Relaxed structures from a DFT study of interstitial Ni in GeAsSe (Pnna)

They can include metastable forms and reference structures, such as a clean host or a free molecule. Learned potentials proposed many of the starting structures, and made any amorphous part.

A periodic cell (As16Ge16NiSe16, charge +1, atomic moments summing to 0.9 μB), relaxed in r2SCAN+rVV10 with forces of up to 0.13 eV/Å left:
49
Lattice="10.1717 0 0 0 10.1885 0 0 0 11.9088" pbc="T T T"
Ni 1.293 6.157 0.306
Se 7.234 1.52 1.195
Se 0.403 8.293 1.224
Se 2.225 1.4 1.271
Se 5.445 8.473 1.273
As 9.905 4.235 1.534
As 8.026 5.811 1.515
As 4.677 4.065 1.569
As 2.963 5.787 1.849
Ge 1.36 9.952 2.733
Ge 6.359 10.117 2.712
Ge 8.748 2.407 2.82
Ge 3.553 2.393 2.981
Ge 9.085 7.466 2.961
Ge 4.146 7.555 3.037
Ge 6.394 4.91 3.143
Ge 1.226 4.948 3.369
As 9.81 0.708 4.258
As 8.008 9.202 4.306
As 4.72 0.768 4.386
As 2.98 9.181 4.431
Se 7.378 3.322 4.577
Se 5.542 6.527 4.648
Se 2.141 3.256 4.711
Se 0.275 6.612 4.726
Se 7.895 6.724 7.238
Se 2.929 6.776 7.199
Se 9.839 3.541 7.292
Se 4.67 3.561 7.322
As 7.225 0.999 7.536
As 5.504 9.4 7.547
As 0.407 9.537 7.466
As 2.207 1.052 7.561
Ge 8.753 5.095 8.682
Ge 3.821 5.238 8.755
Ge 1.492 7.81 8.789
Ge 6.076 2.611 8.998
Ge 1.057 2.663 9.034
Ge 6.59 7.723 8.965
Ge 8.896 0.122 9.134
Ge 3.814 0.059 9.156
As 0.302 6.144 10.107
As 7.167 4.312 10.394
As 2.087 4.493 10.376
As 5.456 6.075 10.389
Se 2.849 8.608 10.572
Se 8.061 8.645 10.593
Se 4.702 1.628 10.675
Se 9.783 1.705 10.661

A periodic cell (As16Ge16NiSe16, charge +3, atomic moments summing to 1.1 μB), relaxed in r2SCAN+rVV10 with forces of up to 0.14 eV/Å left:
49
Lattice="10.1717 0 0 0 10.1885 0 0 0 11.9088" pbc="T T T"
Ni 4.763 1.143 0.998
Se 7.272 1.374 1.237
Se 5.24 8.81 1.215
Se 0.52 8.528 1.29
Se 2.355 1.568 1.389
As 9.809 4.139 1.502
As 2.948 5.861 1.509
As 8.114 5.913 1.471
As 4.715 4.15 1.643
Ge 1.32 10.136 2.828
Ge 8.598 2.546 2.937
Ge 3.94 7.621 2.931
Ge 9.209 7.583 2.91
Ge 6.425 10.049 2.882
Ge 6.427 5.138 3.108
Ge 3.651 2.58 3.199
Ge 1.265 5.035 3.157
As 9.765 0.88 4.326
As 8.118 9.202 4.414
As 4.733 0.784 4.496
Se 5.52 6.801 4.516
As 2.926 9.254 4.461
Se 7.245 3.522 4.614
Se 0.344 6.61 4.646
Se 2.133 3.505 4.745
Se 2.93 6.666 7.209
Se 7.879 6.677 7.247
Se 9.704 3.482 7.286
Se 4.732 3.465 7.353
As 2.138 0.941 7.501
As 0.392 9.368 7.467
As 5.494 9.364 7.544
As 7.257 0.915 7.61
Ge 8.832 5.127 8.733
Ge 3.782 5.11 8.766
Ge 1.488 7.659 8.826
Ge 1.012 2.597 8.945
Ge 6.19 2.601 9.025
Ge 6.55 7.662 8.956
Ge 3.766 0.007 9.088
Ge 8.94 10.184 9.159
As 0.331 6.062 10.273
As 2.054 4.319 10.354
As 7.203 4.318 10.439
As 5.423 6.002 10.375
Se 2.876 8.582 10.542
Se 9.845 1.59 10.641
Se 4.484 1.751 10.574
Se 8.013 8.582 10.619

A periodic cell (As16Ge16NiSe16, charge +3, net moment 1 μB), relaxed in HSE06:
49
Lattice="10.1717 0 0 0 10.1885 0 0 0 11.9088" pbc="T T T"
Ni 1.359 6.086 0.26
Se 2.211 1.343 1.244
Se 7.176 1.536 1.169
Se 0.379 8.234 1.222
Se 5.47 8.435 1.235
As 8.011 5.791 1.521
As 4.66 3.986 1.573
As 9.878 4.235 1.588
As 2.96 5.691 1.974
Ge 1.394 9.886 2.699
Ge 6.346 10.098 2.671
Ge 8.742 2.338 2.763
Ge 3.523 2.313 2.966
Ge 9.069 7.42 2.979
Ge 4.186 7.537 3.002
Ge 6.39 4.848 3.119
Ge 1.168 4.884 3.457
As 9.845 0.669 4.186
As 8.013 9.21 4.25
As 4.733 0.728 4.37
As 3.013 9.145 4.389
Se 7.439 3.286 4.518
Se 5.557 6.484 4.596
Se 2.137 3.176 4.716
Se 0.265 6.607 4.74
Se 2.946 6.875 7.169
Se 9.857 3.544 7.334
Se 7.929 6.759 7.271
Se 4.591 3.587 7.367
As 0.409 9.618 7.499
As 7.207 1.034 7.594
As 5.51 9.429 7.581
As 2.202 1.092 7.668
Ge 8.693 5.074 8.671
Ge 3.9 5.377 8.698
Ge 1.538 7.898 8.774
Ge 6.031 2.646 9.024
Ge 6.639 7.776 8.985
Ge 0.994 2.659 9.111
Ge 3.853 0.07 9.204
Ge 8.891 0.19 9.178
As 0.307 6.181 9.992
As 2.075 4.599 10.229
As 7.147 4.338 10.408
As 5.482 6.133 10.385
Se 2.877 8.606 10.589
Se 8.117 8.68 10.606
Se 4.646 1.69 10.694
Se 9.715 1.768 10.735

A periodic cell (As16Ge16NiSe16, charge +2, net moment 2 μB), relaxed in HSE06 with forces of up to 0.12 eV/Å left:
49
Lattice="10.1717 0 0 0 10.1885 0 0 0 11.9088" pbc="T T T"
Ni 4.759 1.137 0.949
Se 5.253 8.832 1.221
Se 7.278 1.376 1.282
Se 0.514 8.528 1.298
Se 2.349 1.582 1.4
As 2.943 5.872 1.518
As 8.117 5.912 1.472
As 9.796 4.149 1.552
As 4.695 4.162 1.661
Ge 1.319 10.133 2.819
Ge 9.229 7.571 2.91
Ge 3.938 7.655 2.91
Ge 6.418 10.05 2.908
Ge 8.601 2.549 2.972
Ge 6.43 5.141 3.098
Ge 3.626 2.595 3.208
Ge 1.271 5.045 3.17
As 9.766 0.863 4.332
As 8.131 9.19 4.401
As 4.724 0.805 4.488
Se 5.543 6.845 4.459
As 2.935 9.275 4.451
Se 7.207 3.51 4.604
Se 0.383 6.644 4.636
Se 2.107 3.496 4.739
Se 2.931 6.69 7.246
Se 4.722 3.47 7.339
Se 9.716 3.468 7.307
Se 7.909 6.67 7.268
As 2.11 0.923 7.511
As 0.382 9.348 7.497
As 7.254 0.91 7.599
As 5.51 9.356 7.553
Ge 8.849 5.111 8.749
Ge 3.79 5.111 8.758
Ge 1.487 7.648 8.86
Ge 1.001 2.575 8.956
Ge 6.181 2.607 8.987
Ge 6.569 7.652 8.958
Ge 3.758 10.175 9.066
Ge 8.928 10.18 9.157
As 2.073 4.295 10.333
As 0.355 6.024 10.289
As 7.188 4.314 10.409
As 5.424 6.006 10.361
Se 4.474 1.76 10.515
Se 2.888 8.588 10.545
Se 9.828 1.584 10.636
Se 8.012 8.571 10.6

A periodic cell (As16Ge16NiSe16, charge +1, net moment 1 μB), relaxed in HSE06 with forces of up to 0.13 eV/Å left:
49
Lattice="10.1717 0 0 0 10.1885 0 0 0 11.9088" pbc="T T T"
Se 7.186 1.516 1.202
Se 5.392 8.527 1.306
Se 0.381 8.587 1.34
Se 2.12 1.611 1.387
As 4.668 4.203 1.607
As 9.789 4.217 1.561
As 2.92 5.906 1.598
As 8.039 5.924 1.565
Ge 6.308 10.145 2.739
Ge 8.613 2.48 2.813
Ge 1.3 10.151 2.839
Ge 3.563 2.538 3.03
Ge 4.019 7.591 2.996
Ge 9.13 7.607 2.969
Ge 1.252 5.054 3.21
Ge 6.338 5.118 3.163
As 9.646 0.844 4.318
As 4.679 0.835 4.39
As 2.939 9.271 4.434
As 7.946 9.251 4.353
Se 7.189 3.345 4.528
Se 2.176 3.489 4.701
Se 0.335 6.67 4.657
Se 5.467 6.691 4.667
Ni 8.546 2.106 6.175
Se 2.915 6.77 7.235
Se 4.736 3.551 7.292
Se 9.958 3.699 7.277
Se 8.002 6.779 7.286
As 2.133 0.952 7.541
As 0.378 9.399 7.537
As 5.543 9.433 7.524
As 7.259 0.978 7.806
Ge 3.81 5.182 8.721
Ge 8.862 5.19 8.786
Ge 1.517 7.712 8.907
Ge 1.086 2.62 8.998
Ge 6.602 7.728 8.951
Ge 3.815 0.074 9.115
Ge 6.047 2.673 9.061
Ge 8.974 0.017 9.258
As 0.397 6.057 10.326
As 5.441 6.075 10.333
As 2.156 4.345 10.361
As 7.185 4.359 10.408
Se 4.593 1.692 10.647
Se 9.799 1.727 10.637
Se 2.933 8.644 10.568
Se 8.009 8.598 10.663

A periodic cell (As16Ge16NiSe16, charge +4), relaxed in HSE06 with forces of up to 0.11 eV/Å left:
49
Lattice="10.1717 0 0 0 10.1885 0 0 0 11.9088" pbc="T T T"
As 9.476 4.843 0.706
Se 1.895 1.597 1.341
As 7.642 6.415 1.297
Se 0.408 8.543 1.318
Se 7.355 1.718 1.356
As 3.165 6.068 1.406
Se 5.598 8.694 1.362
As 4.737 4.17 1.506
Ni 0.614 3.5 2.009
Ge 6.384 0.164 2.862
Ge 3.534 2.545 2.869
Ge 8.986 7.762 2.876
Ge 1.264 10.058 2.895
Ge 8.851 2.444 3.03
Ge 1.361 5.524 2.97
Ge 4.191 7.691 2.99
Ge 6.402 5.131 3.052
Se 1.764 3.523 4.187
As 4.624 0.985 4.404
As 3.02 9.299 4.426
As 9.785 0.742 4.519
Se 7.747 3.855 4.52
As 7.95 9.324 4.457
Se 5.499 6.614 4.641
Se 0.147 6.689 4.552
Se 9.979 3.401 7.344
Se 8.083 6.569 7.325
Se 4.723 3.433 7.404
As 2.192 0.733 7.648
As 7.202 0.79 7.575
Se 2.596 6.41 7.562
As 5.487 9.201 7.581
As 0.435 9.195 7.657
Ge 8.904 4.918 8.742
Ge 6.099 2.405 9.045
Ge 3.816 4.948 8.95
Ge 6.654 7.549 8.963
Ge 1.087 2.369 9.071
Ge 1.512 7.662 9.236
Ge 3.869 10.058 9.237
Ge 8.88 10.124 9.151
As 7.263 4.149 10.37
As 0.454 5.6 10.433
As 5.538 5.923 10.415
Se 9.703 1.553 10.643
As 2.242 3.934 10.568
Se 8.054 8.498 10.615
Se 4.689 1.519 10.723
Se 3.061 8.473 10.797

A periodic cell (As16Ge16NiSe16, charge +4), relaxed in HSE06:
49
Lattice="10.1717 0 0 0 10.1885 0 0 0 11.9088" pbc="T T T"
As 9.479 4.842 0.702
Se 2.03 1.527 1.308
As 7.668 6.42 1.284
Se 0.424 8.564 1.314
Se 7.31 1.718 1.357
As 3.175 6.075 1.397
Se 5.56 8.711 1.35
As 4.736 4.169 1.519
Ni 0.62 3.375 1.984
Ge 8.983 7.773 2.842
Ge 6.357 0.159 2.859
Ge 3.537 2.55 2.9
Ge 1.369 5.508 2.925
Ge 1.278 10.075 2.893
Ge 8.795 2.417 3.044
Ge 6.415 5.147 3.03
Ge 4.181 7.699 2.988
Se 1.779 3.54 4.216
As 4.63 0.986 4.433
As 3.017 9.301 4.439
As 7.959 9.315 4.429
As 9.78 0.755 4.517
Se 7.724 3.856 4.519
Se 0.106 6.627 4.498
Se 5.511 6.628 4.623
Se 8.091 6.58 7.348
Se 4.707 3.44 7.387
Se 9.979 3.425 7.361
As 7.209 0.788 7.565
Se 2.606 6.425 7.568
As 5.499 9.197 7.606
As 2.185 0.741 7.659
As 0.435 9.193 7.668
Ge 8.941 4.949 8.772
Ge 6.087 2.404 9.011
Ge 3.814 4.951 8.952
Ge 6.657 7.548 8.994
Ge 1.082 2.38 9.086
Ge 3.865 10.062 9.242
Ge 8.88 10.118 9.159
Ge 1.506 7.655 9.253
As 7.243 4.141 10.331
As 5.529 5.915 10.432
As 0.463 5.619 10.475
Se 9.662 1.578 10.64
As 2.25 3.938 10.581
Se 8.058 8.504 10.639
Se 4.686 1.542 10.705
Se 3.06 8.481 10.805

A periodic cell (As16Ge16NiSe16, charge +2), relaxed in HSE06:
49
Lattice="10.1717 0 0 0 10.1885 0 0 0 11.9088" pbc="T T T"
Ni 1.426 6.178 0.223
Se 2.21 1.351 1.233
Se 7.173 1.516 1.213
Se 0.431 8.191 1.175
Se 5.443 8.426 1.235
As 8.041 5.712 1.512
As 4.649 4.018 1.557
As 9.864 4.091 1.574
As 2.93 5.724 1.899
Ge 1.378 9.883 2.671
Ge 6.342 10.061 2.682
Ge 8.695 2.334 2.845
Ge 3.532 2.324 2.949
Ge 9.104 7.375 2.928
Ge 4.152 7.527 2.994
Ge 6.382 4.849 3.126
Ge 1.177 4.859 3.379
As 9.821 0.62 4.191
As 8.021 9.132 4.23
As 4.717 0.715 4.357
As 2.983 9.143 4.38
Se 7.333 3.258 4.573
Se 5.533 6.49 4.593
Se 2.159 3.202 4.693
Se 0.284 6.566 4.702
Se 2.925 6.845 7.199
Se 7.918 6.766 7.264
Se 4.622 3.609 7.358
Se 9.874 3.592 7.381
As 0.422 9.625 7.506
As 7.229 1.04 7.585
As 5.514 9.456 7.567
As 2.191 1.148 7.659
Ge 8.733 5.144 8.718
Ge 3.854 5.333 8.745
Ge 1.54 7.909 8.8
Ge 6.06 2.668 9.004
Ge 6.614 7.78 8.971
Ge 3.845 0.119 9.176
Ge 8.903 0.179 9.176
Ge 1.009 2.698 9.161
As 0.317 6.24 10.075
As 2.072 4.629 10.334
As 7.154 4.357 10.407
As 5.472 6.135 10.386
Se 2.919 8.646 10.569
Se 8.099 8.667 10.594
Se 4.695 1.702 10.681
Se 9.716 1.757 10.747

A periodic cell (As16Ge16NiSe16, charge +3, net moment 1 μB), relaxed in DD-RSH-CAM with forces of up to 0.14 eV/Å left:
49
Lattice="10.1717 0 0 0 10.1885 0 0 0 11.9088" pbc="T T T"
Ni 1.494 7.003 0.209
Se 7.194 1.633 1.285
Se 5.409 8.587 1.307
Se 0.158 8.774 1.288
Se 2.143 1.629 1.38
As 8.074 5.892 1.528
As 4.669 4.209 1.574
As 9.845 4.199 1.626
As 2.962 5.919 1.918
Ge 6.32 0.026 2.762
Ge 1.285 0.022 2.856
Ge 8.649 2.506 2.951
Ge 3.564 2.551 3.036
Ge 9.053 7.602 2.99
Ge 6.387 5.069 3.145
Ge 4.13 7.694 3.088
Ge 1.192 5.027 3.376
As 4.7 0.887 4.426
As 9.731 0.856 4.409
As 7.962 9.304 4.365
As 2.944 9.329 4.457
Se 7.276 3.481 4.619
Se 5.588 6.692 4.656
Se 0.343 6.784 4.667
Se 2.205 3.449 4.771
Se 2.958 6.514 7.007
Se 4.721 3.286 7.283
Se 9.761 3.411 7.26
Se 7.993 6.628 7.274
As 0.39 9.316 7.423
As 5.52 9.274 7.517
As 2.174 0.81 7.601
As 7.264 0.831 7.572
Ge 3.863 5.033 8.591
Ge 1.558 7.531 8.605
Ge 8.759 4.959 8.709
Ge 0.993 2.491 8.936
Ge 6.613 7.599 8.941
Ge 6.133 2.448 9.029
Ge 3.88 10.109 9.153
Ge 8.936 10.116 9.151
As 0.445 5.919 10.056
As 2.167 4.21 10.205
As 5.429 5.918 10.276
As 7.17 4.197 10.412
Se 3.026 8.243 10.374
Se 9.828 1.535 10.631
Se 8.014 8.53 10.619
Se 4.611 1.555 10.66

A periodic cell (As16Ge16NiSe16, charge +2, net moment 2 μB), relaxed in DD-RSH-CAM:
49
Lattice="10.1717 0 0 0 10.1885 0 0 0 11.9088" pbc="T T T"
Ni 4.759 1.093 0.849
Se 7.314 1.359 1.31
Se 0.499 8.553 1.298
Se 5.322 8.766 1.26
Se 2.328 1.606 1.433
As 2.954 5.865 1.528
As 8.111 5.91 1.488
As 9.802 4.154 1.561
As 4.701 4.156 1.684
Ge 1.313 10.137 2.84
Ge 3.959 7.632 2.939
Ge 9.227 7.582 2.92
Ge 8.618 2.551 2.993
Ge 6.426 10.058 2.95
Ge 6.433 5.132 3.128
Ge 3.627 2.599 3.245
Ge 1.278 5.048 3.184
As 9.77 0.868 4.374
As 8.135 9.188 4.444
As 4.722 0.805 4.53
Se 5.543 6.817 4.513
As 2.938 9.263 4.465
Se 7.213 3.492 4.63
Se 0.384 6.653 4.643
Se 2.107 3.508 4.77
Se 2.914 6.713 7.235
Se 4.74 3.537 7.259
Se 9.701 3.472 7.301
Se 7.926 6.676 7.269
As 2.077 0.917 7.458
As 0.36 9.331 7.493
As 5.515 9.337 7.51
As 7.25 0.905 7.562
Ge 3.786 5.122 8.729
Ge 8.853 5.116 8.759
Ge 0.994 2.57 8.94
Ge 6.172 2.635 8.914
Ge 1.48 7.648 8.873
Ge 6.566 7.652 8.951
Ge 3.743 10.168 8.999
Ge 8.91 0.004 9.154
As 2.085 4.283 10.323
As 0.363 6.015 10.313
Se 4.445 1.785 10.411
As 7.178 4.296 10.4
As 5.418 5.998 10.354
Se 2.896 8.616 10.535
Se 9.825 1.589 10.632
Se 7.992 8.586 10.603

A periodic cell (As16Ge16NiSe16, charge +1, net moment 1 μB), relaxed in DD-RSH-CAM with forces of up to 0.13 eV/Å left:
49
Lattice="10.1717 0 0 0 10.1885 0 0 0 11.9088" pbc="T T T"
Se 7.205 1.513 1.202
Se 5.407 8.514 1.298
Se 0.397 8.572 1.325
Se 2.124 1.605 1.361
As 4.684 4.207 1.598
As 9.791 4.194 1.561
As 2.93 5.909 1.597
As 8.053 5.912 1.554
Ge 6.314 10.141 2.73
Ge 8.61 2.474 2.833
Ge 1.306 10.15 2.817
Ge 3.574 2.529 3.004
Ge 4.02 7.605 2.994
Ge 9.138 7.605 2.953
Ge 1.254 5.056 3.203
Ge 6.349 5.128 3.164
As 9.671 0.837 4.316
As 7.966 9.253 4.335
As 4.691 0.839 4.386
As 2.937 9.286 4.43
Se 7.13 3.316 4.514
Se 0.34 6.676 4.647
Se 2.193 3.486 4.676
Se 5.463 6.7 4.663
Ni 8.606 2.116 6.204
Se 4.703 3.547 7.311
Se 10.05 3.793 7.255
Se 2.92 6.779 7.277
Se 7.994 6.784 7.307
As 2.137 0.957 7.544
As 0.381 9.404 7.544
As 5.48 9.378 7.531
As 7.199 0.936 7.749
Ge 3.803 5.179 8.759
Ge 8.878 5.19 8.786
Ge 1.502 7.714 8.937
Ge 1.081 2.634 8.993
Ge 6.046 2.652 9.046
Ge 6.595 7.724 8.977
Ge 3.795 0.069 9.142
Ge 8.941 0.039 9.228
As 2.137 4.34 10.395
As 7.198 4.331 10.397
As 0.381 6.062 10.36
As 5.455 6.057 10.36
Se 9.737 1.774 10.601
Se 2.907 8.652 10.601
Se 4.607 1.689 10.655
Se 8.011 8.627 10.665

A periodic cell (As16Ge16NiSe16, charge +4), relaxed in DD-RSH-CAM with forces of up to 0.11 eV/Å left:
49
Lattice="10.1717 0 0 0 10.1885 0 0 0 11.9088" pbc="T T T"
As 9.778 4.957 0.808
Ni 0.581 2.656 0.992
Se 2.296 1.004 1.127
As 3.336 6.031 1.331
As 7.707 6.181 1.346
Se 0.219 8.534 1.279
Se 5.584 8.789 1.359
Se 7.47 1.782 1.629
As 4.749 4.044 1.557
Ge 1.252 5.615 2.517
Ge 3.418 2.374 2.76
Ge 8.892 7.668 2.902
Ge 1.268 9.866 2.888
Ge 6.329 0.132 2.973
Ge 4.273 7.639 2.964
Ge 6.441 4.954 3.12
Se 1.233 3.331 3.366
Ge 8.689 2.179 3.597
Se 0.306 6.671 4.393
As 4.481 0.945 4.471
As 2.999 9.128 4.47
Se 5.6 6.585 4.617
As 7.882 9.171 4.556
As 9.87 0.449 4.738
Se 7.674 3.826 4.831
Se 4.604 3.502 7.368
Se 10.014 3.536 7.364
Se 8.191 6.729 7.391
Se 2.528 6.559 7.537
As 5.553 9.371 7.611
As 2.197 0.83 7.737
As 7.293 0.94 7.666
As 0.412 9.334 7.835
Ge 8.856 4.991 8.798
Ge 3.818 5.124 8.876
Ge 6.06 2.583 9.001
Ge 6.697 7.691 8.975
Ge 1.141 2.561 9.086
Ge 1.521 7.742 9.313
Ge 3.912 10.149 9.296
Ge 8.884 0.074 9.356
As 7.157 4.26 10.397
As 0.436 5.729 10.449
As 5.509 6.069 10.371
As 2.281 4.134 10.574
Se 4.757 1.625 10.738
Se 9.643 1.946 10.706
Se 7.99 8.623 10.747
Se 3.137 8.511 10.825

A periodic cell (As16Ge16NiSe16, charge +4, net moment 2 μB), relaxed in DD-RSH-CAM:
49
Lattice="10.1717 0 0 0 10.1885 0 0 0 11.9088" pbc="T T T"
Ni 0.667 2.642 0.489
As 9.821 4.976 0.842
Se 0.216 8.654 1.248
Se 2.391 1.109 1.276
As 3.365 6.043 1.371
As 7.733 6.178 1.356
Se 5.694 8.904 1.357
Se 7.717 1.945 1.717
As 4.747 4.048 1.684
Ge 1.297 5.606 2.614
Ge 4.372 7.709 2.929
Ge 8.885 7.76 2.853
Ge 1.292 9.891 2.928
Ge 6.438 0.298 2.963
Ge 3.348 2.507 2.976
Ge 6.513 4.961 3.17
Ge 9.027 2.385 3.671
Se 1.345 3.551 3.936
Se 0.279 6.785 4.38
As 3.081 9.157 4.449
As 4.553 0.986 4.506
As 7.905 9.248 4.537
Se 5.656 6.64 4.604
As 9.909 0.455 4.772
Se 7.709 3.858 4.904
Se 9.979 3.629 7.274
Se 4.55 3.426 7.362
Se 8.07 6.692 7.38
As 7.164 0.821 7.569
Se 2.555 6.5 7.565
As 5.434 9.248 7.604
As 2.149 0.739 7.674
As 0.406 9.191 7.753
Ge 8.772 4.967 8.779
Ge 1.031 2.497 8.929
Ge 3.806 5.032 8.89
Ge 6.029 2.489 8.976
Ge 6.586 7.6 9
Ge 8.797 10.098 9.187
Ge 1.497 7.674 9.329
Ge 3.838 10.111 9.293
As 7.121 4.163 10.395
As 0.377 5.69 10.433
As 5.458 5.96 10.428
Se 9.481 1.831 10.463
As 2.146 4.016 10.511
Se 4.693 1.592 10.714
Se 7.963 8.537 10.704
Se 3.054 8.518 10.861

A periodic cell (As16Ge16NiSe16, charge +2), relaxed in DD-RSH-CAM:
49
Lattice="10.1717 0 0 0 10.1885 0 0 0 11.9088" pbc="T T T"
Ni 1.422 6.221 0.225
Se 7.186 1.513 1.226
Se 0.379 8.285 1.231
Se 2.204 1.383 1.276
Se 5.453 8.415 1.263
As 8.046 5.74 1.538
As 4.661 4.029 1.584
As 9.874 4.12 1.611
As 2.968 5.732 1.956
Ge 1.372 9.919 2.724
Ge 6.346 10.063 2.701
Ge 8.701 2.332 2.865
Ge 3.544 2.339 2.986
Ge 9.097 7.407 2.976
Ge 4.17 7.543 3.044
Ge 6.385 4.877 3.157
Ge 1.195 4.873 3.425
As 9.816 0.644 4.255
As 8.008 9.16 4.289
As 4.723 0.721 4.386
As 2.98 9.155 4.428
Se 7.36 3.292 4.587
Se 5.572 6.527 4.639
Se 2.152 3.193 4.727
Se 0.289 6.583 4.737
Se 2.951 6.829 7.156
Se 7.89 6.777 7.235
Se 4.679 3.571 7.306
Se 9.824 3.571 7.331
As 5.497 9.445 7.54
As 0.404 9.597 7.451
As 7.227 1.015 7.575
As 2.197 1.099 7.604
Ge 8.703 5.137 8.667
Ge 3.857 5.285 8.683
Ge 1.542 7.884 8.736
Ge 6.07 2.652 9.002
Ge 6.593 7.778 8.958
Ge 0.995 2.664 9.075
Ge 3.841 0.122 9.166
Ge 8.908 0.144 9.154
As 0.317 6.207 9.997
As 2.079 4.555 10.254
As 7.154 4.357 10.398
As 5.45 6.114 10.353
Se 2.888 8.632 10.537
Se 8.096 8.64 10.58
Se 4.675 1.714 10.677
Se 9.738 1.735 10.704

A periodic cell (As16Ge16NiSe16, charge +2, net moment 2 μB), relaxed in DD-RSH-CAM:
49
Lattice="10.1717 0 0 0 10.1885 0 0 0 11.9088" pbc="T T T"
Ni 1.526 7.044 0.168
Se 7.199 1.635 1.29
Se 5.426 8.568 1.289
Se 0.152 8.774 1.282
Se 2.148 1.601 1.361
As 8.09 5.884 1.506
As 4.67 4.201 1.568
As 9.854 4.184 1.605
As 2.967 5.921 1.903
Ge 6.325 0.008 2.75
Ge 1.295 0.004 2.851
Ge 3.565 2.532 3.019
Ge 8.661 2.501 2.953
Ge 9.058 7.589 2.982
Ge 6.4 5.065 3.126
Ge 4.145 7.694 3.071
Ge 1.197 5.018 3.352
As 9.736 0.84 4.402
As 4.704 0.871 4.415
As 7.965 9.291 4.365
As 2.95 9.308 4.454
Se 7.289 3.487 4.616
Se 5.599 6.695 4.633
Se 2.193 3.429 4.746
Se 0.352 6.771 4.656
Se 2.964 6.524 7.037
Se 4.775 3.341 7.269
Se 9.765 3.418 7.302
Se 7.966 6.631 7.276
As 2.161 0.859 7.542
As 0.393 9.33 7.46
As 5.491 9.295 7.548
As 7.248 0.839 7.59
Ge 3.838 5.008 8.622
Ge 1.56 7.535 8.623
Ge 8.745 4.976 8.724
Ge 6.578 7.597 8.946
Ge 1.003 2.475 8.972
Ge 6.111 2.468 9.03
Ge 3.819 0.001 9.143
Ge 8.915 10.109 9.161
As 0.451 5.912 10.063
As 2.168 4.201 10.264
As 5.411 5.921 10.294
As 7.156 4.209 10.423
Se 3.038 8.253 10.377
Se 9.792 1.539 10.645
Se 8.005 8.499 10.612
Se 4.661 1.548 10.69

A periodic cell (As16Ge16NiSe16), relaxed in HSE06 with forces of up to 0.12 eV/Å left:
49
Lattice="10.1717 0 0 0 10.1885 0 0 0 11.9088" pbc="T T T"
Se 7.307 1.552 1.306
Se 5.62 8.514 1.285
Se 0.365 8.56 1.304
Se 2.095 1.606 1.371
As 4.744 4.146 1.446
As 2.959 5.904 1.448
As 8.131 5.901 1.538
As 9.851 4.157 1.616
Ge 4.04 7.612 2.788
Ge 1.246 10.144 2.804
Ge 6.383 10.164 2.779
Ge 3.558 2.475 3.011
Ge 8.693 2.491 2.985
Ge 6.389 5.009 3.034
Ge 9.142 7.61 2.965
Ge 1.237 5.036 3.281
Ni 3.487 4.702 3.417
As 2.964 9.216 4.303
As 4.679 0.787 4.375
As 9.758 0.819 4.423
As 8.013 9.263 4.379
Se 5.195 6.416 4.527
Se 7.232 3.45 4.585
Se 0.32 6.692 4.676
Se 2.114 3.397 4.84
Se 2.871 6.693 7.242
Se 7.931 6.676 7.229
Se 4.689 3.471 7.283
Se 9.713 3.47 7.278
As 2.131 0.901 7.516
As 7.212 0.918 7.535
As 0.389 9.343 7.495
As 5.475 9.356 7.501
Ge 3.77 5.097 8.715
Ge 8.838 5.106 8.725
Ge 0.995 2.562 8.923
Ge 1.478 7.66 8.9
Ge 6.559 7.659 8.891
Ge 6.096 2.571 8.969
Ge 3.797 0.018 9.106
Ge 8.887 0.014 9.1
As 2.081 4.259 10.312
As 0.353 5.988 10.289
As 5.42 6.011 10.297
As 7.16 4.295 10.351
Se 8.004 8.57 10.541
Se 4.662 1.619 10.602
Se 9.782 1.602 10.592
Se 2.905 8.584 10.556

A periodic cell (As16Ge16NiSe16, charge +1, net moment 1 μB), relaxed in HSE06:
49
Lattice="10.1717 0 0 0 10.1885 0 0 0 11.9088" pbc="T T T"
Se 2.103 1.52 1.206
Se 0.313 8.523 1.303
Se 5.466 8.586 1.34
Se 7.207 1.605 1.381
As 4.704 4.21 1.556
As 9.764 4.2 1.612
As 2.961 5.921 1.566
As 8.017 5.904 1.606
Ge 1.222 10.146 2.736
Ge 3.532 2.48 2.818
Ge 6.387 10.15 2.836
Ge 8.652 2.532 3.023
Ge 4.044 7.609 2.967
Ge 9.105 7.602 2.995
Ge 1.26 5.122 3.167
Ge 6.335 5.056 3.205
As 4.574 0.852 4.324
As 2.871 9.263 4.342
As 9.773 0.839 4.39
As 8.026 9.281 4.434
Se 2.107 3.345 4.532
Se 7.263 3.489 4.687
Se 0.377 6.697 4.661
Se 5.426 6.677 4.651
Ni 3.459 2.085 6.186
Se 8.004 6.774 7.249
Se 9.816 3.548 7.302
Se 4.874 3.693 7.267
Se 2.909 6.775 7.293
As 7.222 0.952 7.535
As 0.442 9.424 7.524
As 5.463 9.406 7.54
As 2.163 0.966 7.806
Ge 8.893 5.181 8.73
Ge 3.777 5.18 8.779
Ge 6.593 7.713 8.91
Ge 6.167 2.612 8.994
Ge 1.516 7.733 8.957
Ge 8.895 0.075 9.118
Ge 0.963 2.67 9.063
Ge 3.887 0.021 9.258
As 0.352 6.081 10.335
As 5.472 6.056 10.324
As 7.227 4.341 10.355
As 2.095 4.363 10.402
Se 4.704 1.736 10.639
Se 9.682 1.691 10.648
Se 8.013 8.641 10.567
Se 2.926 8.604 10.665
